DFT results

1. rhombohedral LiRhO2 (lithium rhodium oxide) (R-3m), cell parameters taken from LiCoO2: MACE-MPA-0 (machine-learned potential) elastic constant C44 95.65 GPa, isotropic Poisson ratio (VRH) 0.367, longitudinal sound speed in the polycrystalline material 6.924 km s⁻¹, polycrystalline transverse sound velocity 3.171 km s⁻¹, θ_D from elastic constants 521.4 K
2. trigonal ordered Hg0.75Zn0.25Se (P3m1): Stillinger-Weber (force field) elastic constant C44 16.50 GPa, isotropic Poisson ratio (VRH) 0.337, longitudinal sound speed in the polycrystalline material 3.279 km s⁻¹, polycrystalline transverse sound velocity 1.625 km s⁻¹, θ_D from elastic constants 181.8 K
3. tetragonal Sr2RuSnO6 (strontium ruthenium tin oxide) (P4/mmm): SevenNet-l3i5 (machine-learned potential) elastic constant C44 63.90 GPa
4. trigonal InAl2Sb3 (indium aluminum antimonide) (P3m1): PET-OMAD-S (machine-learned potential) elastic constant C44 21.64 GPa, isotropic Poisson ratio (VRH) 0.271, Vickers hardness predicted by an empirical model 3.796 GPa, longitudinal sound speed in the polycrystalline material 4.083 km s⁻¹, polycrystalline transverse sound velocity 2.290 km s⁻¹, θ_D from elastic constants 242.0 K
5. tetragonal Mg5Cu2O7 (magnesium copper oxide) (I4/mmm): SevenNet-0 (machine-learned potential) elastic constant C44 82.44 GPa
6. tetragonal ScYN2 (scandium yttrium nitride) (P4/mmm): PBE elastic constant C44 139.3 GPa, isotropic Poisson ratio (VRH) 0.195, longitudinal sound speed in the polycrystalline material 8.320 km s⁻¹, polycrystalline transverse sound velocity 5.120 km s⁻¹, θ_D from elastic constants 711.2 K
7. tetragonal Ge2CO2 (I-4m2): MACE-MPA-0+D3(BJ) (machine-learned potential) elastic constant C44 50.91 GPa, isotropic Poisson ratio (VRH) 0.254
8. MnCo8Ni (P3m1): PET-OMat-S (machine-learned potential) elastic constant C44 83.75 GPa
9. Au2CuGe3 (P-3m1): SevenNet-l3i5 (machine-learned potential) elastic constant C44 11.85 GPa, isotropic Poisson ratio (VRH) 0.452
10. tetragonal RbZn4As3 (rubidium zinc arsenide) (P4/mmm): optB88-vdW elastic constant C44 15.26 GPa, isotropic Poisson ratio (VRH) 0.264, longitudinal sound speed in the polycrystalline material 3.332 km s⁻¹, polycrystalline transverse sound velocity 1.886 km s⁻¹, θ_D from elastic constants 218.8 K
11. trigonal Hf2VN3 (hafnium vanadium nitride) (P-3m1): MACE-MPA-0 (machine-learned potential) elastic constant C44 135.3 GPa, isotropic Poisson ratio (VRH) 0.297, longitudinal sound speed in the polycrystalline material 6.082 km s⁻¹, polycrystalline transverse sound velocity 3.268 km s⁻¹, θ_D from elastic constants 492.7 K
12. InN (indium nitride): PBEsol (remark: doubtful) elastic constant C44 47.04 GPa, isotropic Poisson ratio (VRH) 0.326, Vickers hardness predicted by an empirical model 8.014 GPa, longitudinal sound speed in the polycrystalline material 5.462 km s⁻¹, polycrystalline transverse sound velocity 2.773 km s⁻¹, θ_D from elastic constants 371.1 K; vs experiment: Vickers hardness 11.2 GPa, Debye temperature 660 K (wurtzite, calorimetric, calorimetry); InN (P63mc): C44 55 GPa (film, grazing-incidence inelastic x-ray scattering)